| Compound | Space group | Case | Method | Remark | Result | lab value |
|---|---|---|---|---|---|---|
| ZrNb3O8 | Cmmm | - | GGA-PBE | - | formation energy per atom -2.68 eV/atom | - |
| Fe3TeO6 | R3 | - | CHGNet 0.3.0 (machine-learned potential) | - | compression modulus 110 GPa | - |
| AlNbC2 | P63mc | using the GaNbC2 cell parameters | GGA-PBE | doubtful | direction-averaged hole mass mh (harmonic mean) 0.802 m_e | - |
| MgEu4Ni | F-43m | - | PBE+U | - | a-axis length 14.77 Å | - |
| SnPt2S6 | P-3m1 | - | GLLB-SC | - | calculated band gap 0.64 eV | - |
| NbW2 | Fmmm | - | GGA-PBE | - | atomic volume 16.7 Å³/atom | - |
| Sb4Bi3Cl3 | C2/m | - | GGA-PBE | - | a-axis length 23.96 Å; b 3.989 Å; unit cell dimension c 7.240 Å; crystal density 6.047 g cm⁻³; average nearest-neighbor distance 2.875 Å; interaxial angle β in the conventional cell 104.4 ° | - |
| HfZr3O8 | P-4m2 | (001) plane strained biaxially by -4.5%, remaining dimensions unchanged | AM05 | - | calculated direct band gap 4.250 eV | - |
| Ge11C | Cm | - | GGA-PBE | - | crystal density 5.140 g cm⁻³; average nearest-neighbor distance 2.333 Å; a-axis length 20.50 Å; b 3.953 Å; unit cell dimension c 6.855 Å; interaxial angle β in the conventional cell 109.3 ° | - |
| Ti4CoNiCu2 | P4mm | - | GGA-PBE | - | D(E) averaged from about 0.2 eV below to about 0.2 eV above EF 0.891 states/eV per atom; degree of spin polarisation around EF -17.82 %; maximum site-projected spin moment 1.028 μB | - |
| Mo4FeCoB4 | P4/m | biaxial ε∥ = -1%, (110) plane | MACE-MPA-0 (machine-learned potential) | - | atomic volume 10.2 Å³/atom | - |
| lithium phosphate (Li3PO4) | Pmn21 | using the Li3VO4 cell parameters | GGA-PBEsol | - | calculated direct band gap 5.575 eV | unstrained Li3PO4 (Pnma): optical gap = 8.16 eV (single crystal, 293 K, optical absorption edge at K = 100 cm-1) |